First-principles data

GaZn2Cu5 (#139), +3.6% [110] uniaxial strain
functional: r²SCAN
cell volume per atom: 12 A^3/atom

ordered In0.75Ga0.25P0.5As0.5 (#35)
functional: r²SCAN
cell volume per atom: 26 A^3/atom

Cu16Rh4TiTa3 (#215)
functional: r²SCAN
cell volume per atom: 13 A^3/atom

Al5CuFeLa (#44)
functional: PBEsol
cell volume per atom: 17 A^3/atom

NiPtIr12 (P-1)
functional: PBEsol
cell volume per atom: 14 A^3/atom

MoNb7 (#123), under biaxial strain of -1.5% in the (110) plane
functional: r²SCAN
cell volume per atom: 17 A^3/atom

Fe (iron) (#225), +1% [111] uniaxial strain
functional: PET-OMat-S (machine-learned potential)
cell volume per atom: 11 A^3/atom
measured: unstrained Fe (Fm-3m): volume 11.58 Å³/atom (diffraction)

Mn3BeTe4 (#115), +1.5% [110] uniaxial strain
functional: PBEsol
cell volume per atom: 27 A^3/atom

CdI2-type hafnium diselenide, +4.5% [1-100] uniaxial strain
functional: r²SCAN+D3(BJ)
cell volume per atom: 26 A^3/atom

HfGa2MgO6 (#146), +1.5% [0001] uniaxial strain
functional: r²SCAN
cell volume per atom: 11 A^3/atom

V2Nb2Ti3N7 (#160), P = 10 GPa
functional: SevenNet-l3i5 (machine-learned potential)
cell volume per atom: 9 A^3/atom

CuNiSr2 (#194)
functional: PBEsol
cell volume per atom: 29 A^3/atom

TiAl2BaO6 (#155)
functional: rigid-ion Morse (force field)
cell volume per atom: 11 A^3/atom

BaAl2HfO6 (R32)
functional: MACE-MPA-0 (machine-learned potential)
cell volume per atom: 11 A^3/atom

SbNS2Cl6 (#71), P = 8 GPa
functional: rev-vdW-DF2
cell volume per atom: 20 A^3/atom
measured: SbNS2Cl6 (Immm) at ambient pressure: volume 26.22 Å³/atom (diffraction)

CrB-type manganese monoboride
functional: r²SCAN
remark: doubtful
cell volume per atom: 8 A^3/atom
measured: MnB (Pnma): volume 8.59 Å³/atom (300 K, diffraction)

Sn2Cu2YCa (#164)
functional: SOGGA
cell volume per atom: 21 A^3/atom

C4F12O5Sb2 (#15)
functional: vdW-DF3-opt1
cell volume per atom: 14 A^3/atom
measured: volume 14.76 Å³/atom (diffraction)

ZrGa6 (Fm-3m)
functional: HSE06
cell volume per atom: 19 A^3/atom

A15-type V3Ge, +1.5% [110] uniaxial strain
functional: r²SCAN
cell volume per atom: 13 A^3/atom
measured: unstrained V3Ge (Pm-3n): volume 13.61 Å³/atom (diffraction)

InFeSc3 (#221)
functional: PET-OMat-S (machine-learned potential)
cell volume per atom: 22 A^3/atom

KNbO3 (Pm-3m)
functional: r²SCAN
cell volume per atom: 13 A^3/atom
measured: KNbO3 (P4mm): volume 12.98 Å³/atom (diffraction)

PtNp (#63), under biaxial strain of +1% in the (001) plane
functional: r²SCAN
cell volume per atom: 23 A^3/atom

MoCr2Ge (Ama2)
functional: SevenNet-0 (machine-learned potential)
cell volume per atom: 13 A^3/atom